DFT results

Formula  Space group  Case  Method  Remark  Result  expt.
V4PbC2As  P-6m2, no. 187  -  LDA  doubtful: it includes the strain energy of another functional's geometry  heat of formation -0.4 eV/atom  -
Mg-La-Pd compound MgLaPd  P-62m, no. 189  -  r²SCAN  -  heat of formation -0.7 eV/atom  -
magnesium zinc mercury selenide MgZn2HgSe4  Ama2, no. 40  -  HSE06  -  calculated bandgap 1.8 eV  -
Fe-Sn compound Fe3Sn  P63/mmc, no. 194  -  BLYP  -  net magnetization 1.6 Bohr magnetons per atom  saturation moment per atom = 1.7 μB (single crystal, 2 K, SQUID magnetometry)
YRu3AlBi  P-6m2  -  PBEsol  -  cell parameter a 5.623 Å; lattice parameter c 4.053 Å; ρ_calc 9.396 g/cc; mean nearest-neighbour distance 2.675 Å  -
tungsten molybdenum oxide W3MoO12  I4mm, no. 107  -  GW (G0W0@HSE06)  -  calculated Eg (direct) 1.444 eV  -
lithium cobalt chloride LiCoCl3  Cmc21, no. 36  AFM, alternating (001) planes  r2SCAN+rVV10  -  net magnetization 0.0 Bohr magnetons per atom  -
Cd2Sn2STe3  P4mm  -  LDA  -  calculated bandgap 0.0 eV  -
Cd5Zn2S6Se  R3m, no. 160  uniaxial [0001] strain of -2%  r²SCAN  -  CBM effective mass 0.16 mₑ  -
LaPdP  P63/mmc  -  WC  -  heat of formation -1.3 eV/atom  -
Mg2Cd2S3Se  R-3m, no. 166  -  SevenNet-0 (machine-learned potential)  -  heat of formation -0.9 eV/atom  -
WPO4F  C2/c, no. 15  +2% isotropic strain within the (001) plane  r²SCAN  -  N(E) within ~0.4 eV of EF 0.690 states/eV per atom; E(ε) − E(0) 3.685 meV atom⁻¹; mean biaxial stress (tension positive) 2.534 GPa  -
iridium nitride IrN2  P21/c, no. 14  uniaxial [010] strain of +1%  HSE06  -  atomic volume 9 Å^3/atom  -
InCrFCl2  P4/mmm, no. 123  ↑↑↓ spin order  HSE06  -  net magnetization 0.3 Bohr magnetons per atom  -
Pt-Cu-Al compound Pt4CuAl3  P2/m, no. 10  -  HSE06  -  lowest optical phonon frequency at Γ (imaginary shown as negative) -50.45 cm⁻¹  -
1T-PtSe2  P-3m1  -  r2SCAN-L  -  N(E) within ~0.2 eV of EF 0.165 states/eV per atom; Fermi velocity averaged over the Fermi surface 3.259 10⁵ m/s  -
HfTaTeSSe2  Pm, no. 6  (001) biaxial strain, ε∥ = +2.4%, ε⊥ = 0  HSE12  -  N(E) within ~0.4 eV of EF 0.357 states/eV per atom  -
Mg2Ti4CN  P-3m1, no. 164  uniaxial [0001] strain of -3%  PBEsol+DMFT  -  maximum dynamically screened moment of a d shell in the paramagnetic state 0.121 μ_B; largest equal-time local magnetic moment of any d shell 1.594 μ_B; ratio of the quasiparticle effective mass to the band mass 1.164  -
barium ruthenium oxide Ba2Ru2O7  Fd-3m, no. 227  -  r²SCAN  -  atomic volume 14 Å^3/atom  -
Ti3TaC3  Cmcm  +1.6% biaxial strain in the (010) plane  HSE06  -  N(E) within ~0.4 eV of EF 0.293 states/eV per atom; E(ε) − E(0) 9.190 meV atom⁻¹; mean biaxial stress (tension positive) 7.646 GPa  -
ZrTi3O8  Pm  +1.2% uniaxial strain along [010]  rigid-ion Morse (force field)  -  atomic volume 12 Å^3/atom  -
In-Ni-Sn compound InNi3Sn3  Cm, no. 8  -  PET-OMat-S (machine-learned potential)  -  lowest optical phonon frequency at Γ (imaginary shown as negative) 90.30 cm⁻¹  -
calcium lead selenide Ca3PbSe4  P4/mmm, no. 123  -  vdW-DF-cx  -  atomic volume 27 Å^3/atom  -
Pt4AsN7  R3, no. 146  -  PBEsol  -  CBM effective mass 0.29 mₑ  -
Ba-Pb compound BaPb2  P6/mmm, no. 191  -  PBEsol  -  heat of formation -0.4 eV/atom  -
Cu-Sn-Bi compound CuSnBi  P-43m, no. 215  -  r²SCAN  -  ρ_calc 8.916 g/cc; mean nearest-neighbour distance 2.815 Å; cell parameter a 6.630 Å; ⟨dNN⟩ (Cu site, 8-fold coordination) 2.874 Å  -
cadmium zinc sulfide Cd4ZnS5  R3m, no. 160  +2.4% isotropic strain within the (0001) plane  r²SCAN  -  reciprocal of the direction-averaged inverse hole effective mass 0.452 mₑ; E(ε) − E(0) 8.166 meV atom⁻¹; mean biaxial stress (tension positive) 2.361 GPa  -
YUBi2  P4/mmm  -  HSEsol  -  atomic volume 31 Å^3/atom  -
cesium uranium oxide Cs2U2O7  C2/m, no. 12  +1.5% isotropic strain within the (001) plane  r²SCAN  -  static dielectric constant 14  -
Cs3InF4  R3m  -  PBEsol  -  CBM effective mass 0.62 mₑ  -
Ga3Al3N4As2  P3m1, no. 156  -  r²SCAN  -  atomic volume 14 Å^3/atom  -
LaFeCN  P4/nmm, no. 129  under 10 GPa pressure  PBEsol  -  N(E) within ~0.2 eV of EF 0.393 states/eV per atom  -